SnB2TiS6 (No. 148), ε_biax = +1% in the (0001) plane by HSE => calculated smallest direct gap 1.218 eV, energy relative to the unstrained cell 1.470 meV/atom, mean in-plane stress, positive in tension 1.165 GPa
RbBaBO3 (No. 12) by r²SCAN => calculated smallest direct gap 3.881 eV
bismuth indium oxide (BiInO3) (No. 8) by HSE => calculated smallest direct gap 4.622 eV
cesium potassium copper arsenide (CsK2Cu3As2) (No. 166), at a pressure of 4 GPa by B3LYP => calculated smallest direct gap 2.381 eV
Sr4OSe3 (No. 47) by r2SCANh+SOC => calculated smallest direct gap 2.817 eV
KNaMg2Si4O10F2 (No. 12), -4.5% [100] uniaxial strain by r²SCAN => calculated smallest direct gap 6.129 eV
strontium copper selenide (SrCu2Se2) (No. 164) by MS2 => calculated smallest direct gap 0.689 eV
Tl2Ag2SeTe (No. 187) by HSE => calculated smallest direct gap 0.319 eV, hole mass (harmonic mean over directions) 0.119 m_e
Ge2SSe3 (Cm), -1.2% biaxial strain in the (001) plane by QSGW => calculated smallest direct gap 3.215 eV
MgZn2S2Se (No. 44) by HSE => calculated smallest direct gap 3.235 eV
potassium fluoride (KF2) (No. 166) by HSEsol => calculated smallest direct gap 2.672 eV
K5PS (No. 123) by HSE => calculated smallest direct gap 1.263 eV
In2Al2As3Sb (No. 8) by HSE => calculated smallest direct gap 1.079 eV
Ca3BeN2O (P4/mmm) by GGA-PBEsol => calculated smallest direct gap 1.340 eV
BaZnOS (No. 186) by DD-RSH-CAM => calculated smallest direct gap 4.534 eV
ZrSi2C3 (No. 44), +1.5% [010] uniaxial strain by AM05 => calculated smallest direct gap 0.237 eV
LiScPtSn intermetallic (No. 216), ε_biax = +2% in the (001) plane by HSEsol => calculated smallest direct gap 1.663 eV
2H-WSe2 (No. 194) by evGW@r2SCAN => calculated smallest direct gap 2.082 eV; vs lab value: smallest direct gap 1.62 eV (spectroscopic ellipsometry)
rubidium gallium oxide (RbGaO2) (No. 122) by HSEsol => calculated smallest direct gap 4.928 eV
MgTiIrGa intermetallic (No. 216) by HSE03 => calculated smallest direct gap 1.591 eV
TlAlPAs (No. 8) by HISS+SOC => calculated smallest direct gap 1.171 eV
KAlSbH (R3m), -2% biaxial strain in the (0001) plane by HSE => calculated smallest direct gap 2.851 eV
Rb5AuI4 (I4/mmm) by HSE => calculated smallest direct gap 3.522 eV
cesium aluminum silicide (CsAlSi) (No. 187) by SOGGA11-X => calculated smallest direct gap 2.268 eV